DFT results

According to PBEsol, cubic europium titanium oxide ((110) biaxial strain, ε = +1.2%) has a net magnetization of 1.37 Bohr magnetons per atom. Measurements on unstrained EuTiO3 (I4/mcm) find a saturation moment per atom of 1.386 μB (powder, in a saturating field, 1.3 K, saturation magnetisation above 1.4 T).